Be2Cd3Se5 [Imm2]; DFT (PBEsol); atomic volume 23.1 Å^3/atom
C22H25Br2NO2S2Ge [P-1]; rVV10; atomic volume 10.9 Å^3/atom
Bi2Ge2S5 [Cm]; MGGAC; hole conductivity effective mass (directional harmonic mean) 0.471 m₀
C28H18N2O2 [P21/c]; rVV10; atomic volume 9.3 Å^3/atom; vs lab value: volume 9.75 Å³/atom (296 K, diffraction)
CdLu6SiZn4 [Cmmm]; r2SCAN+SOC; calculated band gap Eg 0.00 eV
N4Sc2Zr3 [P-3m1]; SevenNet-0 (machine-learned potential); Hill shear modulus 67.41 GPa; E_VRH 178.6 GPa; second-order elastic constant C11 277.3 GPa; second-order elastic constant C12 117.1 GPa; second-order elastic constant C13 120.0 GPa; second-order elastic constant C33 261.2 GPa
Ag2AlNi3 [C2/m]; DFT-LDA; electronic DOS in a window of about ±0.2 eV centered on the Fermi energy 0.496 states/eV per atom
Pt2S10SnV2 [Cm]; rVV10; net spin moment 0.14 μB per atom
Ga2MgN4Sn [Pmm2]; r2SCAN meta-GGA; atomic volume 12.7 Å^3/atom
cytosine monohydrate (C4H7N3O2) [P21/c]; rVV10; atomic volume 8.8 Å^3/atom; vs lab value: volume 8.77 Å³/atom (97 K, diffraction)
CoNi5 [P4/mmm], under biaxial strain of +1.5% in the (001) plane, other dimensions fixed; HSE06 hybrid DFT; calculated band gap Eg 0.00 eV
Bi4SiTe7 [P-3m1], -0.75% equibiaxial strain in (0001); GFN1-xTB (tight binding); strain-induced change in total energy 0.497 meV per atom; mean biaxial stress (tension positive) -0.380 GPa
GaLi2Rh [F-43m], +1.2% equibiaxial strain in (001); DFT (PBEsol); atomic volume 13.3 Å^3/atom; vs lab value: unstrained GaLi2Rh (F-43m): volume 13.72 Å³/atom (diffraction)
La2O7Zr2 [Fd-3m], +1% equibiaxial strain in (001); SCAN; CBM effective mass 1.03 m₀
V2NbGa2 [P4/mbm]; PET-OMat-S (machine-learned potential); frequency of the lowest Γ-point optical mode (negative values denote imaginary frequencies) 84.82 1/cm
GeNSr2Zn [P21/m]; HSE06 hybrid DFT; frequency of the lowest Γ-point optical mode (negative values denote imaginary frequencies) 50.88 1/cm
Ca2MgAsN [P4/mmm]; r2SCAN meta-GGA; atomic volume 19.2 Å^3/atom
HfFe4Pd [F-43m]; HSE06 hybrid DFT; frequency of the lowest Γ-point optical mode (negative values denote imaginary frequencies) 103.9 1/cm
Ag7Zn [Fm-3m]; BEEF-vdW; atomic volume 18.2 Å^3/atom
W2RuAg [Pmm2], at 4 GPa; r2SCAN meta-GGA; atomic volume 15.1 Å^3/atom
rhombohedral InSe, under biaxial strain of +2.4% in the (10-10) plane, other dimensions fixed; HSE06+D3; calculated min. direct gap 1.166 eV; strain-induced change in total energy 5.023 meV per atom; mean biaxial stress (tension positive) 1.028 GPa; vs lab value: unstrained InSe (rhombohedral, R3m): smallest direct gap 1.35 eV
CoPSe [P21/c]; HSE06 hybrid DFT; atomic volume 14.7 Å^3/atom
HgZnSeTe [Pmn21]; r2SCAN meta-GGA (remark: doubtful: the gap is so narrow that the bands may be crossed or inverted); calculated min. direct gap 0.110 eV
monoclinic benzene (C6H6) [P21/c], +3% biaxial strain in the (001) plane; PBEsol+D3(BJ) (remark: doubtful); hole conductivity effective mass (directional harmonic mean) 2.879 m₀
Bi2O6RuTi [R-3m]; HSEsol; calculated min. direct gap 0.636 eV
LiI [P63/mmc]; rev-vdW-DF2; atomic volume 26.3 Å^3/atom; vs lab value: LiI (Fm-3m): volume 27.00 Å³/atom (diffraction)
CdSn4Te5 [I4/mmm]; DFT (PBEsol); atomic volume 30.2 Å^3/atom
O8SiY4 [C2/m]; DFT (PBEsol); CBM effective mass 0.56 m₀
In2STe2 [Imm2]; DD-r2SCANH; calculated min. direct gap 2.035 eV
STi [P-6m2]; r2SCAN meta-GGA; lattice parameter along the a axis 3.267 Å; c lattice constant 3.216 Å; density ρ 4.465 g/cc; average nearest-neighbor distance 2.479 Å; shortest bond length from S to its first coordination sphere 2.479 Å; longest S–X distance (X = first-shell neighbor) 2.479 Å; vs lab value: a = 3.287, c = 3.21 Å (powder); STi (hexagonal, P63/mmc): density 4.46 g/cm³ (theoretical density)
YGa2 [P6/mmm]; DFT (PBEsol); atomic volume 20.2 Å^3/atom; vs lab value: volume 21.10 Å³/atom (diffraction)
S2Se4Sn2V [C2/m]; r2SCAN+rVV10; net spin moment 0.11 μB per atom